DFT results

Task: estimate the r2SCAN+U+rVV10 result for VSbO4Se (P2_1).
Answer: energy of formation -1.75 eV per atom

Q: What does r2SCAN give for CaPtOF2 (Ama2)?
A: The energy of formation is -2.44 eV per atom.

Q: What does r2SCAN+rVV10 give for CuSc2Te2F4 (C2/m)?
A: The density is 4.44 g/cm³, the energy above competing phases is 44 meV/atom, the cohesive energy is 5.12 eV/atom and the states at Fermi level is 0.17 per eV per atom.

Task: estimate the r2SCANh result for Ho2CrO5 (Pnma).
Answer: volume 12.8 Å³ per atom

Q: What does r2SCAN give for BaIn2Pb2Sb2 (R-3m)?
A: The net moment is 0.00 μB per atom.

Q: What does PBEsol give for MgVMo3N6 (P6322)?
A: The net moment is 0.09 μB per atom.

Q: What does r2SCAN+rVV10 give for LiBaCuGeSe4 (I-4)?
A: The net moment is 0.00 μB per atom.

Q: What does r2SCAN give for Fe2AlSn (P4/nmm)?
A: The energy of formation is -0.09 eV per atom.

Q: What does r2SCAN give for Nb2VMn6 (P1)?
A: The largest atomic moment is 3.10 μB, the magnetisation is 0.00 T and the size of the spin polarisation at Fermi level is 0.00 %.

Experiment gives Mn2P (P-62m) a volume of 12.26 Å³/atom (diffraction).
Task: estimate the r2SCAN result for Mn2P (Fm-3m).
Answer: volume 14.3 Å³ per atom

Q: What does r2SCAN give for Ti3WN4 (Pm-3m)?
A: The theoretical band gap is 0.00 eV.

Q: What does r2SCAN+rVV10 give for ordered InTe0.5S2.5 (P-1)?
A: The net moment is 0.00 μB per atom.

Task: estimate the r2SCAN+rVV10 result for CoHf2Se6 (P-3m1).
Answer: energy of formation -1.11 eV per atom

Task: estimate the r2SCAN result for the (0001) surface of Mn3PdF8 (R-3).
Answer: surface energy 0.55 J/m²

Q: What does r2SCAN give for Hf5NbC6 (C2/m)?
A: The logarithmic mean energy of the phonons that couple in r2SCAN is 35.6 meV, the London penetration depth without defects in r2SCAN is 50 nm, the coherence length without defects in r2SCAN is 6789 nm and the product of λ and the phonons' mean square energy in r2SCAN is 854 meV².

Task: estimate the r2SCAN+rVV10 result for Nb2SeS2 (C222_1).
Answer: lead of parallel spins over the best other order -17 meV per magnetic atom

Task: estimate the r2SCAN+rVV10 result for Rb3PbO (R-3m).
Answer: volume 31.6 Å³ per atom

Task: estimate the r2SCAN result for SrZr2O5 (Cmmm).
Answer: density 5.17 g/cm³ and cohesive energy 6.96 eV/atom

Task: estimate the PBEsol result for the (110) face of LiCa6Ni5N6 (P2/m).
Answer: work function 2.68 eV

In experiments on AlAsO4 (P3121), the density is 3.25 g/cm³ (trigonal, 298 K).
Q: What does r2SCAN+rVV10 give for AlAsO4 (P3121)?
A: The density is 3.45 g/cm³, the energy above competing phases is 35 meV/atom and the cohesive energy is 5.24 eV/atom.

Q: What does r2SCAN with spin-orbit coupling, self-consistent give for CrGeI4 (P2/m) (remark: hardly tested for such a crystal)?
A: The self-consistent anisotropy constant K in r2SCAN is 0.19 MJ/m³ and the self-consistent anisotropy energy per magnetic atom in r2SCAN is 0.242 meV.

Q: What does r2SCAN give for GeRuO4 (P-421m)?
A: The energy of formation is -1.50 eV per atom.

Q: What does r2SCAN give for PtHg (C2/m)?
A: The shear modulus is 29 GPa and the Young's modulus is 81 GPa.

Q: What does r2SCAN+U give for orthorhombic CaVO3?
A: The net moment is 0.00 μB per atom.

Experiment gives WO2 (P21/c) a cohesive energy of 6.71 eV per atom (heats of formation). Experiment gives WO2 (monoclinic, P21/c) a density of 10.82 g/cm³ (X-ray density).
Q: What does r2SCAN+rVV10 give for WO2 (P63/mmc)?
A: The density is 10.55 g/cm³, the energy above competing phases is 55 meV/atom and the cohesive energy is 6.79 eV/atom.

Q: What does r2SCAN+U give for Fe5O8 (C2/m)?
A: The shear modulus is 61 GPa and the Young's modulus is 162 GPa.

Q: What does r2SCAN give for AuGaZrO4 (P-1)?
A: The density is 7.75 g/cm³, the energy above competing phases is 88 meV/atom and the cohesive energy is 5.61 eV/atom.

Q: What does r2SCAN give for BaSrGa2Se5 (C2/c)?
A: The energy of formation is -1.48 eV per atom.

Q: What does r2SCAN+rVV10 give for WTe (P6_3/m) (NSP calculation)?
A: The volume is 27.3 Å³ per atom.

Task: estimate the HSE06 result for Sr3RuO5 (C2/c).
Answer: theoretical least direct gap 1.97 eV and density 5.63 g/cm³

Task: estimate the r2SCAN+rVV10 result for CoAlCrBSe6 (P-3).
Answer: energy of formation -0.56 eV per atom

Task: estimate the r2SCAN result for hexagonal triberyllium dinitride.
Answer: shear modulus 189 GPa and Young's modulus 443 GPa